DFT results

Task: estimate the GAM result for Sc2InP (space group R-3m).
Answer: V/N 22.1 Å³/atom

Q: What does GGA-PBEsol give for Mn<sub>5</sub>Sn<sub>2</sub>Si (space group No. 65)?
A: The V/N is 12.9 Å³/atom.

Q: What does HSE give for KAuCdS<sub>2</sub> (space group No. 13) (under uniaxial strain of +1% in the [100] direction)?
A: The V/N is 27.2 Å³/atom.

Q: What does GGA-PBEsol give for AgCu2PbSe4 (space group I-42m)?
A: The V/N is 24.0 Å³/atom.

Q: What does GGA-PBEsol give for Hg<sub>3</sub>TeSe<sub>2</sub> (space group No. 36) (under uniaxial strain of -1% in the [001] direction)?
A: The V/N is 30.7 Å³/atom.

Q: What does HSE03 give for L10 CoPt (space group P4/mmm) (-0.75% biaxial strain in the (001) plane)?
A: The V/N is 14.1 Å³/atom.
In experiments on unstrained CoPt (P4/mmm), the volume is 13.34 Å³/atom (diffraction).

Task: estimate the GGA-PBEsol result for ordered In<sub>0.25</sub>Ga<sub>0.75</sub>Ni (space group No. 166) (under uniaxial strain of +4.5% in the [11-20] direction).
Answer: V/N 12.9 Å³/atom

Q: What does DFT-LDA give for CaLaInSn (space group No. 38)?
A: The V/N is 29.7 Å³/atom.

Task: estimate the r²SCAN result for LuInSe2 (space group R3m).
Answer: V/N 27.6 Å³/atom

Task: estimate the HSE result for Y<sub>2</sub>S<sub>2</sub>Se (space group No. 44).
Answer: V/N 27.0 Å³/atom

Q: What does rev-vdW-DF2 give for C10H4Cl5NO2S (space group P-1) (-2% uniaxial strain along [001])?
A: The V/N is 14.9 Å³/atom.
Experimentally, unstrained C10H4Cl5NO2S (P-1) has a volume of 15.86 Å³/atom (294 K, diffraction).

Q: What does rev-vdW-DF2 give for elemental silicon (Si) (space group No. 63)?
A: The V/N is 16.1 Å³/atom.
Measurements on Si (Fd-3m) find a volume of 20.02 Å³/atom (diffraction).

Q: What does GGA-PBEsol give for Ag2CdSiS2Se2 (space group C2)?
A: The V/N is 23.1 Å³/atom.

Q: What does rVV10 give for C<sub>6</sub>H<sub>14</sub>N<sub>4</sub>O<sub>4</sub>S<sub>2</sub> (space group No. 2) (pressure: 1 GPa)?
A: The V/N is 9.3 Å³/atom.
Experimentally, C6H14N4O4S2 (P-1) at ambient pressure has a volume of 10.37 Å³/atom (100 K, diffraction).

Q: What does r²SCAN give for Zn<sub>2</sub>SnGeAs<sub>4</sub> (space group No. 39)?
A: The V/N is 24.0 Å³/atom.

Q: What does PET-MAD-S 1.6 (machine-learned potential) give for Y<sub>2</sub>RePt<sub>3</sub>Si<sub>4</sub> (space group No. 115) (+1.5% biaxial strain parallel to (001))?
A: The V/N is 17.3 Å³/atom.

Q: What does GGA-PBEsol give for FeSi2 (space group Cmce) (at 2 GPa)?
A: The V/N is 12.0 Å³/atom.
As measured, FeSi2 (Cmce) at ambient pressure has a volume of 12.54 Å³/atom (diffraction).

Q: What does GGA-PBEsol give for KYNb2O6 (space group I-42m)?
A: The V/N is 12.4 Å³/atom.

Q: What does MS-B86bl give for MgZrPdAg (space group No. 216)?
A: The V/N is 18.2 Å³/atom.

Task: estimate the GGA-PBEsol result for WGeO<sub>4</sub> (space group No. 52) (+2% biaxial strain parallel to (001)).
Answer: V/N 13.4 Å³/atom

Task: estimate the SevenNet-0 (machine-learned potential) result for TaNbSi<sub>3</sub>C<sub>5</sub> (space group No. 156) (under uniaxial strain of +2% in the [1-100] direction).
Answer: V/N 11.9 Å³/atom

Task: estimate the PET-OMat-S (machine-learned potential) result for alpha-caesium lead bromide.
Answer: V/N 43.3 Å³/atom
Experimentally, it has a volume of 40.45 Å³/atom (diffraction).

Q: What does r²SCAN give for CaAg<sub>4</sub>P<sub>2</sub> (space group No. 65)?
A: The V/N is 18.4 Å³/atom.

Q: What does r²SCAN give for Li<sub>2</sub>AgAsSeS<sub>3</sub> (space group No. 8) (+1.2% biaxial strain parallel to (100))?
A: The V/N is 21.8 Å³/atom.

Q: What does MS-B86bl give for Al<sub>3</sub>GeN (space group No. 221) (pressure: 12 GPa)?
A: The V/N is 12.8 Å³/atom.

Task: estimate the GGA-PBEsol result for LaTaN<sub>2</sub>O (space group No. 69).
Answer: V/N 12.9 Å³/atom

Task: estimate the MACE-MPA-0 (machine-learned potential) result for cubic spinel CuRh<sub>2</sub>O<sub>4</sub>.
Answer: V/N 11.4 Å³/atom
As measured, CuRh2O4 (I41/amd) has a volume of 10.76 Å³/atom (295 K, diffraction).

Q: What does r²SCAN give for Hg<sub>3</sub>Be<sub>2</sub>S<sub>5</sub> (space group No. 160) (under uniaxial strain of -3% in the [0001] direction)?
A: The V/N is 20.9 Å³/atom.

Q: What does r²SCAN give for neptunium (Np) (space group No. 129) (+3.6% biaxial strain parallel to (001))?
A: The V/N is 18.7 Å³/atom.
Measurements on unstrained Np (Pnma) find a volume of 19.22 Å³/atom (diffraction).

Q: What does r2SCAN+rVV10+SOC give for TaIr<sub>3</sub>Al<sub>2</sub> (space group No. 194)?
A: The V/N is 14.8 Å³/atom.

Q: What does GGA-PBEsol give for UAu2Ge2 (space group I4/mmm) (remark: not the ground state)?
A: The V/N is 19.1 Å³/atom.

Q: What does Tersoff (force field) give for ordered Si<sub>0.3</sub>Ge<sub>0.7</sub> (space group No. 119) (under uniaxial strain of +2.4% in the [100] direction)?
A: The V/N is 22.1 Å³/atom.